First-principles data

With SevenNet-l3i5 (machine-learned potential), we obtain for GaInN2 (space group Pmc21) a cell volume per atom of 13.8 Å^3/atom. With LAK, we obtain for ZrWNb₂Se₈ (space group #44) (remark: doubtful: it includes the strain energy of another functional's geometry) a formation energy from the elements of -0.80 eV atom⁻¹. Calculations on AgBr (space group #216) with PBE+D3 yield a C11 of 31.54 GPa, a C12 of 31.57 GPa and a C44 of 1.69 GPa. With DFT (LDA), we obtain for VW₂HfSi₄ (space group #6) a net spin moment of 0.06 μB/atom. With PET-MAD-S 1.6 (machine-learned potential), we obtain for GaAlHgSe₄ (space group #82) a C44 of 30.70 GPa, a polycrystalline Poisson's ratio ν (Hill average) of 0.259, an aggregate compressional wave velocity VP of 3.423 km/s, an aggregate shear-wave velocity VS of 1.952 km/s and a Debye temperature from elastic wave velocities of 217.5 K. Calculations on 3R-InCuO₂ with WC yield a calculated VBM–CBM gap of 0.29 eV. Calculations on zinc-blende HfC (8 GPa) with rev-vdW-DF2 yield a cell volume per atom of 15.1 Å^3/atom. With MACE-MPA-0 (machine-learned potential), we obtain for ZnGeN2 (space group R3m) a polycrystalline shear modulus in the Voigt-Reuss-Hill approximation of 76.49 GPa, an E_Hill of 195.5 GPa, a C11 of 278.4 GPa, a C12 of 92.99 GPa, a C13 of 69.50 GPa and a C33 of 301.0 GPa. Calculations on a sheet of Ta3Se2S4 with PET-OMat-S (machine-learned potential) yield a formation energy from the elements of -0.98 eV atom⁻¹. With PBE+D3(BJ), we obtain for BaGa2As2 (space group P21/c) a calculated VBM–CBM gap of 1.29 eV. Experiment gives CdTe (F-43m) a volume of 34.01 Å³/atom (diffraction). Calculations on rock-salt CdTe (space group #225) with DFT-r2SCAN yield a cell volume per atom of 28.2 Å^3/atom. With DFT-PBEsol, we obtain for W3Ru (space group P2/m) (+3.6% shear strain between [010] and [100]) an electronic density of states near the Fermi level (within about 0.2 eV) of 0.868 states/eV per atom, a mean magnitude of the group velocity on the Fermi surface of 4.427 10⁵ m/s, a ΔE vs. the undeformed cell of 7.467 meV per atom and a shear stress component of 4.472 GPa.